First-principles data

Ni$_3$Cu (I4/mmm), under uniaxial strain of -3% in the [110] direction by SevenNet-l3i5 (machine-learned potential) → atomic volume 11 Å³ per atom
SiGe$_5$N$_8$ (Pm), (010) plane strained biaxially by -3% by GGA-PBEsol → d$_{max}$ from Si to its first coordination shell 1.772 Å, strain along the (010) plane normal 1.557 %
CsCl-type InLa (Pm-3m) by PET-OMat-S (machine-learned potential) → v$_L$ (polycrystal) 3.126 km s⁻¹, v$_t$ (polycrystal) 1.476 km s⁻¹, Debye characteristic temperature from elastic data 157.2 K
Fe$_2$Si$_3$ (P-4c2) by HSE → calculated E$_{gap}$ 0.9 eV
Hf2ZrTiO8 (Pmm2), -1.5% uniaxial strain along [100] by GGA-PBE → strain energy per atom 2.425 meV atom⁻¹, longitudinal stress in uniaxial tension (+) or compression (−) -3.648 GPa
GeSb2Te4, sheet, +1% uniaxial strain in its plane, at right angles to a shortest lattice vector by DFT-LDA → strain energy per atom 0.512 meV atom⁻¹, σ$_{2D}$ (uniaxial, tensile positive) 0.927 N/m
SnHgTiTe$_4$ (R3m) by rVV10 → atomic volume 31 Å³ per atom
Pt$_4$GeV (P-6m2), (0001) plane strained biaxially by -1.2% by r²SCAN (remark: doubtful: the average over energy may be far from the value at the Fermi level itself, and can even change the other way) → electronic DOS in a window of about ±0.2 eV centered on the Fermi energy 0.786 states/eV per atom
CdHgTe$_2$ (P3m1) by DFT-LDA → wavenumber of the lowest-lying optical phonon at the Brillouin zone centre (negative if imaginary) 22.56 cm^-1
Ge$_3$Si (C2/m) by Tersoff (force field) → atomic volume 22 Å³ per atom
Li$_2$SbOF$_5$ (P3$_1$) by SevenNet-l3i5+D3(BJ) (machine-learned potential) (remark: without LO-TO splitting) → maximum zone-center phonon frequency (no LO-TO splitting) 844 cm^-1
WMoAl$_{10}$ (P312) by EAM (force field) → G$_{VRH}$ 20.83 GPa, Young's modulus E in the Hill approximation 56.79 GPa, elastic stiffness coefficient c$_{11}$ 107.1 GPa, elastic stiffness coefficient c$_{12}$ 60.74 GPa, elastic stiffness coefficient c$_{13}$ 45.22 GPa, elastic stiffness coefficient c$_{33}$ 107.1 GPa
WMoN$_2$ (P3m1), (10-10) plane strained biaxially by +3% by GGA-PBE (remark: doubtful: the average over energy may be far from the value at the Fermi level itself, and can even change the other way) → electronic DOS in a window of about ±0.2 eV centered on the Fermi energy 0.670 states/eV per atom
Sn4S5Se3 (Cm) by PBE+D3(BJ) → calculated E$_g$^dir 0.851 eV [experiment: SnS1.25Se0.75 (alloy, P-3m1): optical gap 1.71 eV (300 K, piezoreflectance)]
CoNbF7 (P21/m) by r²SCAN → largest on-site spin moment 2.750 μB
GeSiO$_4$ (Pc), (001)-plane biaxial strain: +3%, cell clamped out of plane by DFT-LDA → average nearest-neighbor distance ⟨d$_{NN}$⟩ 1.640 Å, minimum first-shell coordination distance d$_{min}$ of Si 1.622 Å, d$_{max}$ from Si to its first coordination shell 1.624 Å